Task: estimate the hybrid DFT (HSE06) result for cesium dichlorobromide in R-3m.
Answer: calculated direct band gap 4.129 eV, direction-averaged hole mass m_h (harmonic mean) 2.695 m_0, Hill shear modulus 4.55 GPa, isotropic Young's modulus in the Voigt–Reuss–Hill (VRH) scheme 11.79 GPa, second-order elastic constant C11 15.62 GPa and second-order elastic constant C12 7.27 GPa

Q: What does r2SCAN+D3(BJ) give for ZrMg2S3O in Cm?
A: The mean atomic volume is 21 Å³ per atom.

Q: What does SCAN+rVV10 give for Ta5Rh in P4/mmm (+1% biaxial strain in the (001) plane)?
A: The DOS near E_F (about ±0.2 eV) is 0.746 states/eV per atom, the strain energy E_s is 3.048 meV per atom and the average in-plane stress (tensile positive) is 3.127 GPa.

Task: estimate the DFT-PBEsol result for FrCs5H2F4 in C2/m.
Answer: compression modulus 19 GPa

Task: estimate the DFT (r2SCAN) result for V4W in R-3m.
Answer: ρ(300 K) 22 μΩ cm

Task: estimate the r2SCAN+D3(BJ) result for scandium palladium phosphide (ScPd5P) in P4/mmm.
Answer: mean atomic volume 15 Å³ per atom

Q: What does r2SCAN+rVV10 give for intermetallic V2Cr3 in I4/mmm (ε_biax = -0.5% in the (110) plane)?
A: The mean atomic volume is 12 Å³ per atom.

Task: estimate the hybrid DFT (HSE06) result for Mn2Fe2Ni in I4mm (+0.5% uniaxial strain along [001]).
Answer: DOS near E_F (about ±0.2 eV) 0.396 states/eV per atom, spin polarisation in the vicinity of the Fermi level -38.26 %, maximum local spin moment 4.247 μB and stress along the uniaxial loading direction (positive for tension) 0.735 GPa

Q: What does DFT-PBEsol give for intermetallic Y2MgAl in P4/mmm?
A: The mean atomic volume is 25 Å³ per atom.

Task: estimate the DFT (r2SCAN) result for molybdenum phosphide in P-6m2 (shear strain of +2.25% between the [11-20] and [1-100] directions) (remark: without LO-TO splitting).
Answer: maximum zone-center phonon frequency (no LO-TO splitting) 410 cm-1
As measured, unstrained MoP (P-6m2) has a highest zone-centre phonon of 409 cm⁻¹ (single crystal, Raman at room temperature).

Task: estimate the r2SCAN+rVV10 result for HfTi4S10 in C2/m (+0.8% biaxial strain in the (001) plane) (remark: without LO-TO splitting).
Answer: maximum zone-center phonon frequency (no LO-TO splitting) 371 cm-1

Task: estimate the DFT-PBEsol result for Al2Cd4AsPN8 in Pm.
Answer: S-wave velocity of the polycrystalline material 3.417 km/s and θ_D from the mean sound velocity 491.7 K

Q: What does hybrid DFT (HSE06) give for Zn3Cd2Se3Te2 in R3m (ε_biax = +1% in the (11-20) plane)?
A: The calculated band gap E_g is 0.8 eV.

Task: estimate the DFT-PBEsol result for KLi2Sb in R-3m.
Answer: direction-averaged hole mass m_h (harmonic mean) 0.292 m_0, Hill shear modulus 14.49 GPa, isotropic Young's modulus in the Voigt–Reuss–Hill (VRH) scheme 34.15 GPa, second-order elastic constant C11 67.22 GPa and second-order elastic constant C12 10.01 GPa

Q: What does DFT (r2SCAN) give for Ag2Al2Se2TeS in P1?
A: The average high-frequency dielectric constant is 6.300 and the isotropically averaged refractive index n(λ → ∞) is 2.510.

Q: What does LDA (VWN) give for intermetallic TaAu5 in C2/m (ε_biax = +1.5% in the (001) plane)?
A: The DOS near E_F (about ±0.2 eV) is 0.478 states/eV per atom.

Q: What does DFT (r2SCAN) give for YGdO2F2 in C2/m?
A: The compression modulus is 143 GPa.

Task: estimate the DFT (r2SCAN) result for intermetallic MgPd3Pt2 in P-3m1.
Answer: mean atomic volume 15 Å³ per atom

Q: What does SCAN give for indium aluminum antimonide (InAlSb2) in P3m1 (ε_biax = +4.5% in the (11-20) plane)?
A: The strain energy E_s is 37.60 meV per atom and the average in-plane stress (tensile positive) is 4.013 GPa.

Q: What does DFT (LDA) give for CaIrN in P42/mmc?
A: The heat of formation is -0.9 eV/atom.

Task: estimate the MACE-MPA-0+D3(BJ) (machine-learned potential) result for Si2Sb2Te5Se in P1.
Answer: compression modulus 20 GPa

Q: What does MS-B86bl give for Sr2PtZn in R3m?
A: The mean atomic volume is 34 Å³ per atom.

Q: What does r2SCAN+SOC give for magnesium cadmium beryllium telluride (MgCd2Be2Te5) in I-4m2?
A: The mean atomic volume is 30 Å³ per atom.

Task: estimate the DFT-PBEsol result for AlNbO4 in I-4m2.
Answer: heat of formation -2.8 eV/atom

Q: What does DFT-PBEsol give for intermetallic PtAgGa6 in P-6m2?
A: The heat of formation is 0.0 eV/atom.

Task: estimate the DFT (r2SCAN) result for intermetallic HfPdCuGa2 in I-4m2 (constrained to the HfPdCuSi2 lattice).
Answer: DOS near E_F (about ±0.2 eV) 0.582 states/eV per atom

Task: estimate the DFT (r2SCAN) result for intermetallic WTiRh6 in P-6m2.
Answer: basal-plane resistivity due to electron-phonon scattering at 300 K 14.13 μΩ cm, c-axis electron-phonon resistivity at 300 K 13.22 μΩ cm, electron-phonon interaction constant lambda 0.316 and electronic MFP λ_e (T = 300 K) 8.476 nm

Q: What does PET-OMAD-S (machine-learned potential) give for intermetallic Ta6AgPd3 in Amm2?
A: The lowest Γ-point phonon frequency excluding acoustic modes (imaginary reported as negative) is 53.01 cm-1.

Task: estimate the GW (G0W0 from LDA) result for rocksalt strontium selenide in Fm-3m.
Answer: calculated band gap E_g 3.2 eV
Experimentally, it has a band gap of 3.81 eV (NaCl type, single crystal, 2 K, indirect, X conduction band to Gamma valence band).

Q: What does MACE-MPA-0 (machine-learned potential) give for intermetallic TiAgNiAl in F-43m?
A: The Hill shear modulus is 24.68 GPa, the isotropic Young's modulus in the Voigt–Reuss–Hill (VRH) scheme is 69.78 GPa, the second-order elastic constant C11 is 139.4 GPa, the second-order elastic constant C12 is 132.5 GPa, the second-order elastic constant C44 is 66.68 GPa and the isotropic Poisson ratio (VRH) is 0.414.

Task: estimate the OFR2 result for cesium lanthanum sulfide (CsLaS2) in R-3m (constrained to the CsErS2 lattice).
Answer: calculated band gap E_g 2.2 eV

Task: estimate the SOGGA11 result for strontium vanadium palladium selenide (SrV2PdSe8) in P-3 (remark: doubtful: it includes the strain energy of another functional's geometry).
Answer: heat of formation -0.4 eV/atom